Simulation summary

HSEsol predicts that 3C-carborundum (remark: without LO-TO splitting) has a highest zone-center phonon of 818 cm⁻¹. In experiments on it, the highest zone-centre phonon is 797.5 cm⁻¹ (3C (zinc blende), 292 K, FTIR reflectance).